| formula | symmetry | system | theory | remark | result | lab value |
|---|---|---|---|---|---|---|
| HfSHBr | R3m | two-dimensional (2D) nanosheet, thickness of 2 layers | r²SCAN+D3(BJ) | doubtful: the result may have an error that comes from the set-up or the analysis | m$_{e}$* 2.91 m_e | - |
| Ag5Au3Al6 | Amm2 | - | PBEsol | - | formation energy -0.21 eV/atom | - |
| UN | Fm-3m | - | PBEsol+SOC | - | DOS near E$_{F}$ (about ±0.4 eV) 2.046 states/eV per atom; highest spin moment of any atom 0.902 μ_B; maximum on-site orbital magnetic moment (absolute value) 0.882 μ_B | ordered moment 0.75 μB (NaCl type, for U, extrapolated to 0 K, neutron diffraction) |
| MnNi$_{2}$(101) | I4$_{1}$/amd | 10.4 Å thick layer | r2SCAN | - | average nearest-neighbor distance ⟨d$_{NN}$⟩ 2.460 Å; film thickness measured between the outermost atomic centers 10.04 Å; minimum interatomic distance 2.375 Å | - |
| Sc$_{4}$PtAu$_{3}$ | Pmmm | neutral gold on the scandium site (next to 8 Au), 32-atom cell, chemical potentials of the pure elements | HSE06 | doubtful: it includes the strain energy of another functional's geometry | formation energy E$_{f}$ 0.63 eV | - |
| BeZn$_{2}$Se$_{2}$Te | P3m1 | neutral zinc vacancy (next to 4 Se), 24-atom supercell | HSE06 | - | calculated widest DOS gap near the Fermi level E$_{F}$ 2.492 eV; calculated HOMO-LUMO gap 0.000 eV | - |
| Sc$_{6}$Zn$_{5}$Si | Cmmm | - | MACE-MPA-0 (machine-learned potential) | - | volume per atom 18.3 Å³/atom | - |
| SiSn(100) | Pnnm | film thickness: 12.0 Å, termination: H | PBEsol | - | ionisation energy 4.73 eV | - |
| Ga2AsSb | C2/m | - | r2SCAN | - | volume per atom 21.2 Å³/atom | - |
| ZrSnS$_{2}$Te$_{2}$ | P3m1 | tin-site iron (next to 6 Te), 1 in every 8 substituted | r2SCAN | doubtful: it includes the strain energy of another functional's geometry | substitution energy 0.10 eV | - |
| Ruddlesden-Popper Sr$_{3}$Mn$_{2}$O$_{7}$ | - | manganese-site iron, 1 in every 8 substituted | r2SCAN | not the ground state | lattice parameter along the a axis 3.812 Å; lattice parameter c 19.99 Å; mean distance between the dopant and its 6 nearest neighbours 1.903 Å; relative change in mean atomic volume 0.354 % | - |
| As$_{2}$S$_{5}$ | C2/c | - | B1WC | - | calculated widest DOS gap near the Fermi level E$_{F}$ 2.244 eV; calculated HOMO-LUMO gap 2.244 eV | As2S5 (amorphous): optical gap 2.2 eV (optical absorption edge) |
| PdAu$_{2}$Zn$_{2}$ | R-3m | - | HSE06 | - | calculated energy band gap 0.00 eV | - |
| Ti$_{4}$Co$_{16}$Cu$_{3}$Ni | P-43m | - | r2SCAN | doubtful | magnetic moment per atom 0.95 μB per atom | - |
| K$_{2}$Li$_{3}$Br$_{5}$(010) | C2/m | 6.3 Å thick layer | HISS | - | calculated lowest direct bandgap 5.445 eV | - |
| Pb$_{8}$Se$_{3}$TeS$_{4}$ | Pm | - | HSE06 | - | calculated energy band gap 0.79 eV | - |
| Ti6Ga2C | Fm-3m | (111) surface, 4.7 Å film | PBEsol | - | surface energy 2.05 J/m2 | - |
| VMo$_{2}$B$_{2}$(101) | P4/mbm | 8.2 Å thick layer | r2SCAN | - | DOS near E$_{F}$ (about ±0.2 eV) 0.486 states/eV per atom | - |
| Cd$_{4}$HgS$_{3}$Te$_{2}$ | Cm | - | r2SCAN | - | calculated HOMO-LUMO gap 0.000 eV | - |
| RbAgO$_{2}$ | Cmcm | - | HSE06 | - | calculated widest DOS gap near the Fermi level E$_{F}$ 2.823 eV; calculated HOMO-LUMO gap 2.823 eV | - |
| MnNiN$_{2}$ | I-42d | nickel-site platinum, 1 in every 8 substituted | PBEsol | - | DOS near E$_{F}$ (about ±0.4 eV) 0.684 states/eV per atom | - |
| MnFeSi$_{4}$ | P4/mmm | silicon-site germanium (next to 4 Mn and 1 Si), 1 in every 36 substituted | PBEsol+DMFT | - | largest long-lived d-shell local moment in the paramagnetic state 0.606 μ_B; largest instantaneous d-shell magnetic moment 1.868 μ_B | - |
| Mn$_{4}$NiPd$_{5}$Cu$_{2}$ | I4/mmm | - | PBEsol | - | volume per atom 13.5 Å³/atom | - |
| Bi$_{4}$Si$_{3}$O$_{12}$ | I-43d | bismuth-site zinc, 1 in every 8 substituted | r2SCAN | - | substitution energy 2.31 eV | - |
| Rb$_{4}$KI$_{5}$ | I4/mmm | - | PBEsol | - | elastic Debye temperature θ$_{D}$ 113.2 K | - |
| Zr$_{3}$Ti$_{3}$GaSb$_{2}$ | P-62m | - | r2SCAN | - | DOS near E$_{F}$ (about ±0.4 eV) 0.513 states/eV per atom | - |
| VMn$_{2}$Ga | Fm-3m | - | PET-OMat-S (machine-learned potential) | - | volume per atom 12.4 Å³/atom | volume 14.15 Å³/atom (diffraction) |
| Ca$_{2}$Cu$_{3}$Ge | P6$_{3}$/mmc | - | PET-MAD-S 1.6 (machine-learned potential) | - | lowest optical-branch frequency at the BZ center (negative for an imaginary mode) 88.34 cm-1 | - |
| In$_{4}$GaAl$_{3}$Sb$_{8}$ | R3m | - | r2SCAN | - | lattice parameter along the a axis 8.995 Å; lattice parameter c 22.04 Å | - |
| Ba$_{4}$Ag$_{3}$Ga | Pmm2 | - | r2SCAN | - | DOS near E$_{F}$ (about ±0.4 eV) 0.786 states/eV per atom | - |
| CrInSe$_{3}$ | Cmc2$_{1}$ | - | vdW-DF-cx | doubtful: it includes the strain energy of another functional's geometry | formation energy -0.47 eV/atom | - |
| K$_{2}$CaCdSb$_{2}$ | P-4m2 | cadmium-site bismuth, 1 in every 4 substituted | AM05 | doubtful: the moment doesn't fit the electron count, so bands are partly filled on this k-mesh | net spin magnetisation per cell 0.704 μ_B; highest spin moment of any atom 0.123 μ_B | - |